Calculated properties

SnZr2CGe2 (I-4m2), -4.5% biaxial strain in the (001) plane / r2SCAN / a-axis lattice constant 3.846 Å / c lattice constant 18.75 Å / mass density 5.491 g/cm^3 / average distance from each atom to its closest neighbor 2.383 Å / smallest first-neighbour distance of germanium 2.597 Å / maximum distance from Ge to its first-shell neighbors 2.730 Å
HfZrTiN3 (Imm2), ε_biax = -1% in the (001) plane / PBE / a-axis lattice constant 3.135 Å / b 4.435 Å / c lattice constant 9.570 Å / mass density 8.976 g/cm^3 / average distance from each atom to its closest neighbor 2.203 Å / smallest first-neighbour distance of zirconium 2.218 Å
cubic LaAlO3 (Pm-3m) / PBE / a-axis lattice constant 3.812 Å / mass density 6.410 g/cm^3 / average distance from each atom to its closest neighbor 2.064 Å / smallest first-neighbour distance of oxygen 1.906 Å / maximum distance from O to its first-shell neighbors 1.906 Å; vs experiment: a = 3.79 Å (E2_1 (perovskite type), listed as cubic, diffraction); LaAlO3 (perovskite, R-3c): density 6.532 g/cm³ (from unit-cell volume)
Hf9Nb (P-6m2), at p = 10 GPa / r2SCAN / a-axis lattice constant 3.086 Å / c lattice constant 24.57 Å / mass density 13.93 g/cm^3 / average distance from each atom to its closest neighbor 3.025 Å / mean Hf-site bond distance (CN = 12) 3.063 Å
Y3In2Al2GaN8 (Cm), uniaxial [100] strain of +2.4% / PBEsol / a-axis lattice constant 21.59 Å / b 3.188 Å / c lattice constant 5.681 Å / mass density 6.269 g/cm^3 / average distance from each atom to its closest neighbor 2.167 Å / smallest first-neighbour distance of aluminum 2.049 Å
sodium ferrate (Na2FeO4) (Cmcm), spin polarisation off / PBE / a-axis lattice constant 5.862 Å / b 9.319 Å / c lattice constant 7.213 Å / mass density 2.795 g/cm^3 / average distance from each atom to its closest neighbor 1.862 Å; vs experiment: Na2FeO4 (Cmcm): a = 5.675, b = 9.349, c = 7.16 Å (powder, diffraction cell quoted from ICSD 50478, on the paper's own axes)
Sc2InN3 (C2/m), uniaxial [001] strain of +1.5% / PBEsol / a-axis lattice constant 16.57 Å / b 3.201 Å / c lattice constant 5.643 Å / mass density 5.803 g/cm^3 / average distance from each atom to its closest neighbor 2.238 Å / smallest first-neighbour distance of indium 2.289 Å
FeNiB2 (Amm2), uniaxial [010] strain of -2% / PBEsol / a-axis lattice constant 3.022 Å / b 2.795 Å / c lattice constant 7.278 Å / mass density 7.355 g/cm^3 / average distance from each atom to its closest neighbor 1.957 Å / smallest first-neighbour distance of nickel 2.067 Å